DFT results

## Sn$_3$GeO$_8$ (Pmmm, No. 47), -0.5% biaxial strain in the (001) plane
PBEsol results
hole effective mass (harmonic mean over directions): 1.515 m_e
energy relative to the unstrained structure: 1.180 meV/atom
mean biaxial stress (tension positive): -2.856 GPa

## δ-TiN
PBE results
atomic volume: 9.6 Å^3/atom
lab value: volume = 9.49 Å³/atom (diffraction)

## SiO$_2$ (P6$_3$22, No. 182), at 8 GPa
PBEsol+D3(BJ) results
atomic volume: 13.1 Å^3/atom
lab value: SiO2 (P3221) at ambient pressure: volume = 12.55 Å³/atom (diffraction)

## YScN$_2$ (P4/mmm, No. 123)
LDA results
elastic constant C$_{44}$: 144.0 GPa
polycrystalline Poisson's ratio ν (Hill average): 0.201
longitudinal acoustic velocity (polycrystalline average): 8.593 km s⁻¹
polycrystalline transverse sound velocity: 5.254 km s⁻¹
Debye temperature (elastic): 743.1 K

## ReSTe (P$\bar{6}$m2, No. 187), at 8 GPa
PBE+D3(BJ) results
ΔV/V: -11.04 %

## Ta$_2$PdS$_2$Se$_4$ (C2/m, No. 12)
PBE+D3(BJ) results
atomic volume: 20.5 Å^3/atom

## beta-InSe
PBE+D3 results
remark: doubtful: the gap is so narrow that the bands may be inverted
hole effective mass (harmonic mean over directions): 0.093 m_e
lab value: InSe (γ, R3m): hole mass = 0.17 m_e (along c, photoluminescence)

## Zr$_4$Hf$_3$Ge (Pmm2, No. 25)
PBE results
formation energy from the elements: -0.10 eV per atom

## TaWSeTe$_3$ (P3m1, No. 156)
PBEsol results
density of electronic states g(E) within roughly 0.2 eV on either side of the Fermi level: 0.633 states/eV per atom

## Co$_6$LiN$_4$ (P$\bar{6}$m2, No. 187)
PBEsol results
magnetic moment per atom: 0.05 μB/atom

## TaSiC$_2$ (P3m1, No. 156)
r²SCAN results
atomic volume: 12.0 Å^3/atom

## Sb$_2$AlP$_3$ (P$\bar{6}$m2, No. 187)
PBEsol results
mass density: 4.107 g/cm³
average nearest-neighbor distance: 2.562 angstrom
lattice parameter a: 4.481 angstrom
lattice constant c: 8.452 angstrom
average of the 5 shortest interatomic distances from the Al site: 2.565 angstrom

## SnRuSr$_2$O$_6$ (C2/m, No. 12), +1% biaxial strain in the (100) plane
MACE-MPA-0 (machine-learned potential) results
energy relative to the unstrained structure: 2.051 meV/atom
mean biaxial stress (tension positive): 2.452 GPa

## marcasite-type OsSb$_2$, -1% uniaxial strain along [100]
PET-OMat-S (machine-learned potential) results
atomic volume: 22.1 Å^3/atom
lab value: unstrained OsSb2 (Pnnm): volume = 20.95 Å³/atom (diffraction)

## Fe2Co2PdNi3 (Pmm2), +3% shear strain between [100] and [010]
PBE results
density of electronic states g(E) within roughly 0.2 eV on either side of the Fermi level: 0.730 states/eV per atom
spin polarization near E$_F$: -56.79 %
maximum local spin moment: 2.941 μB

## Ta2NbN3 (P-6), +1% biaxial strain in the (0001) plane, other dimensions held
PBEsol results
calculated energy band gap: 0.00 eV

## Sn3PbO4, sheet, -0.8% uniaxial strain in its plane, at right angles to a shortest lattice vector
PBEsol results
energy relative to the unstrained structure: 0.542 meV/atom
σ$_{2D}$ (uniaxial, tensile positive): -0.594 N/m

## SnZrS$_4$, nanosheet, +0.75% uniaxial strain in its plane, at right angles to a shortest lattice vector
PET-MAD-S 1.6+D3(BJ) (machine-learned potential) results
lowest optical phonon frequency at Γ (imaginary shown as negative): 55.79 1/cm

## pyrochlore Ir$_2$Nd$_2$O$_7$, +1.5% biaxial strain in the (001) plane
PBE results
maximum local spin moment: 2.822 μB
energy relative to the unstrained structure: 4.455 meV/atom
mean biaxial stress (tension positive): 3.781 GPa
lab value: unstrained Ir2Nd2O7 (pyrochlore, Fd-3m): ordered moment = 2.4 μB (powder, for Nd, neutron scattering)

## AlIn$_2$P$_3$ (I$\bar{4}$m2, No. 119)
PET-OMat-S (machine-learned potential) results
K$_0$: 66 GPa

## Ga$_5$P$_4$As (I$\bar{4}$, No. 82)
GFN1-xTB (tight binding) results
remark: without LO-TO splitting
maximum zone-center phonon frequency (no LO-TO splitting): 339 1/cm

## NbTaLu$_2$O$_8$ (P2, No. 3), -1.2% biaxial strain in the (010) plane
MACE-MPA-0 (machine-learned potential) results
energy relative to the unstrained structure: 3.418 meV/atom
mean biaxial stress (tension positive): -3.713 GPa

## trigonal ordered Sn$_{0.5}$Ge$_{0.5}$TiO$_{4}$ (P3, trigonal)
PBEsol results
remark: doubtful
hole effective mass (harmonic mean over directions): 3.307 m_e

## Ni$_6$Ir$_2$GeSi$_3$ (Pm, No. 6)
LDA results
density of electronic states g(E) within roughly 0.4 eV on either side of the Fermi level: 0.412 states/eV per atom

## fluorite CdF2 (Fm-3m), at 12 GPa
GW (G0W0@PBE) results
calculated lowest direct bandgap: 6.479 eV
lab value: CdF2 (Fm-3m) at ambient pressure: smallest direct gap = 8.7 eV

## NbTi$_2$HfN$_4$ (P2/m, No. 10), at 8 GPa
PBEsol results
lattice parameter a: 5.251 angstrom
lattice parameter b: 3.029 angstrom
lattice constant c: 5.265 angstrom
mass density: 8.892 g/cm³
average nearest-neighbor distance: 2.125 angstrom
min. Ti–1NN distance: 2.104 angstrom

## Fe$_3$CoB$_4$ (Pm, No. 6), -3.6% biaxial strain in the (010) plane
PBEsol results
magnetic moment per atom: 0.37 μB/atom

## Ge$_2$V$_2$Te$_5$ (P3m1, No. 156)
rVV10 results
maximum local spin moment: 2.431 μB
ΔE relative to the P$\bar{3}$m1 ordered structure (29% unlike pairs): -18.77 meV/atom

## trigonal ordered GaTe$_{0.25}$Se$_{0.25}$S$_{0.5}$ (P3m1, trigonal)
PBE+D3(BJ) results
remark: doubtful
mass density: 4.730 g/cm³

## Al$_2$Ni$_3$Mn (P4/mmm, No. 123), -2.25% uniaxial strain along [100]
PET-OMat-S (machine-learned potential) results
atomic volume: 12.1 Å^3/atom

## Ge$_7$Si$_3$ (R3m, No. 160), +4.5% uniaxial strain along [0001]
GFN1-xTB (tight binding) results
atomic volume: 24.2 Å^3/atom

## Ti$_2$HfBaO$_7$ (Imma, No. 74)
B3LYP results
calculated energy band gap: 4.36 eV